DFT results

* TiCo [Pm-3m, No. 221], -3% biaxial strain in the (001) plane: LDA (remark: not the ground state) calculated band gap 0.00 eV; vs measured: unstrained TiCo (Pm-3m): band gap = 0 eV (a metal, no gap)
* willemite-II silicon nitride, at 4 GPa: PBEsol volume 9.5 Å³ per atom; vs measured: Si3N4 (P63/m) at ambient pressure: volume = 10.40 Å³/atom (295 K, diffraction)
* titanium orthosilicate (TiSiO4) [P2, No. 3]: rigid-ion Morse (force field) lowest optical phonon at the zone centre (negative if imaginary) 32.00 cm⁻¹
* NaNbS2 [P63/mmc, No. 194]: r²SCAN hole mass (harmonic mean over directions) 0.633 m_e
* CaIn2P2 [P63/mmc], on the lattice of SrIn2P2: PBEsol hole mass (harmonic mean over directions) 0.080 m_e
* SrGeO3 [R32], at 5 GPa: PBE (remark: without LO-TO splitting) highest zone-center phonon 749 cm⁻¹
* Ta2Mo3C5 [P-6m2, No. 187]: revTPSS (remark: doubtful: it includes the strain energy of another functional's geometry) formation energy -0.28 eV per atom
* TaNb2P3 [I4/mmm, No. 139], at 8 GPa: PBEsol volume 15.2 Å³ per atom
* CuZn4O5 [I-4m2, No. 119]: AM05 (remark: doubtful) formation energy -1.21 eV per atom
* GeSi2N4 [I-42d, No. 122]: r²SCAN lowest optical phonon at the zone centre (negative if imaginary) 211.9 cm⁻¹, mean electronic relative permittivity 4.676, long-wavelength refractive index (mean over directions) 2.163, birefringence (extraordinary less ordinary index) 0.002
* yavapaiite-type BaMoP2O8: revTPSS largest spin moment on one atom 1.684 μB; vs measured: ordered moment = 1.42 μB (for Mo, with a calculated covalent form factor, at 1.5 K, by neutron diffraction, on a powder)
* Sc2AlN3 [P-3m1], +1.2% uniaxial strain along [0001]: PBE hole mass (harmonic mean over directions) 0.429 m_e, energy relative to the unstrained cell 1.973 meV/atom, uniaxial stress, positive in tension 5.229 GPa
* AgSn2 [Fm-3m]: PBEsol volume 24.8 Å³ per atom
* BST50 (BaSrTi2O6) [R3m, No. 160], +1% biaxial strain in the (0001) plane: PBEsol strain normal to the (0001) plane -0.427 %
* Sn2Ge2SSe3 [Pm, No. 6], -2.4% uniaxial strain along [100]: LDA calculated smallest direct gap 0.778 eV
* PdCoOSe [R3m, No. 160], +1.5% uniaxial strain along [0001]: PBEsol volume 13.7 Å³ per atom